DFT (PBEsol) predicts that thortveitite-type Mg2As2O7 in C2/m, monoclinic has a calculated minimum direct band gap of 3.201 eV.
WC predicts that CsLiTa2O6 (cesium lithium tantalum oxide) in Amm2, orthorhombic has a calculated minimum direct band gap of 3.129 eV.
GW (G0W0 from PBE) gives GeSiO4 in Cmmm, orthorhombic (-1% biaxial strain parallel to (001)) a calculated minimum direct band gap of 5.548 eV.
HSE06@PBE gives 4H-SiC (+0.5% biaxial strain parallel to (0001)) a calculated minimum direct band gap of 4.435 eV. Experiment gives unstrained SiC (3C, F-43m) a smallest direct gap of 6.0 eV (298 K).
DFT (PBE) gives KLiTaNbO6 in R3, rhombohedral a calculated minimum direct band gap of 2.662 eV.
HSE06@PBE predicts that BiSbO4 in Cmmm, orthorhombic has a calculated minimum direct band gap of 3.186 eV.
HSE03 predicts that LiBiTi2O6 (lithium bismuth titanium oxide) in Pmm2, orthorhombic has a calculated minimum direct band gap of 4.353 eV.
HSE06 hybrid DFT gives BiScO3 in R3c (on the lattice of BiFeO3) a calculated minimum direct band gap of 4.117 eV.
HSE06@PBE gives rhombohedral LiNbO3 in R3c, rhombohedral (at p = 1.5 GPa) a calculated minimum direct band gap of 5.526 eV. In experiments on LiNbO3 (R3c) at ambient pressure, the smallest direct gap is 4.12 eV (optical absorption).
revTPSS gives Ca2TiSnO6 (calcium titanium tin oxide) in Pmm2, orthorhombic a calculated minimum direct band gap of 3.363 eV.
HSE06 hybrid DFT predicts that chalcopyrite CuInSe2 in I-42d (+2.25% shear strain between [100] and [001]) has a calculated minimum direct band gap of 0.726 eV. In experiments on unstrained CuInSe2 (chalcopyrite, I-42d), the band gap is 1.04 eV.
GW (G0W0 from PBE) gives rock salt NaI (+1% biaxial strain parallel to (111)) a calculated minimum direct band gap of 5.561 eV. Measurements on unstrained NaI (rock salt, Fm-3m) find a band gap of 5.9 eV (mostly low-temperature values).
DFT (PBEsol) gives α-PbO2-type ZnF2 a calculated minimum direct band gap of 3.446 eV. Measurements on ZnF2 (P42/mnm) find a band gap of 7.0 eV.
DFT (PBEsol) gives PbB2SnO6 in R-3, rhombohedral a calculated minimum direct band gap of 3.630 eV.
GFN1-xTB (tight binding) predicts that a two-dimensional crystal of MoSe2 (molybdenum selenide) (in-plane uniaxial ε = -2.4%, ⊥ shortest lattice translation) has a calculated minimum direct band gap of 1.402 eV.
HSE03 predicts that SnPtS2Se2 in C2/m, monoclinic has a calculated minimum direct band gap of 1.497 eV.
HSE06@PBE gives h-BN (biaxially strained by +2% in the (0001) plane, cell otherwise fixed) a calculated minimum direct band gap of 4.626 eV. Experiment gives BN (hexagonal (layered), P63/mmc) a smallest direct gap of 6.42 eV (film, 300 K, photocurrent excitation spectroscopy).
DFT (PBEsol) gives CdZnSSe in P3m1, trigonal (constrained to the HgZnSSe lattice) a calculated minimum direct band gap of 0.682 eV. Experiment gives Cd0.5Zn0.5S0.5Se0.5 (wurtzite, P63mc) a band gap of 2.45 eV (film, 300 K, optical transmission).
HSE06 hybrid DFT gives CsCu3S2 in P-3m1 a calculated minimum direct band gap of 2.327 eV.
revPBE+D3(BJ) gives K2AuF5 in Cmcm a calculated minimum direct band gap of 0.745 eV.
HSE06@PBE predicts that SiO2 in Ibam (at 8 GPa) has a calculated minimum direct band gap of 7.327 eV. In experiments on SiO2 (P42/mnm) at ambient pressure, the optical gap is 8.75 eV (single crystal, 290 K, optical absorption threshold).
revPBE predicts that KPb2PBr2 in P-6m2, hexagonal (at p = 2 GPa) (remark: doubtful: the gap is so narrow that the bands may be crossed or inverted) has a calculated minimum direct band gap of 0.501 eV.
DFT (PBE) predicts that Al2PSb in R3m, rhombohedral has a calculated minimum direct band gap of 0.523 eV.
LDA (VWN) predicts that MgZnO2 in C2/m has a calculated minimum direct band gap of 2.407 eV. Measurements on MgZnO2 (alloy, P63mc) find a band gap of 4.5 eV (film).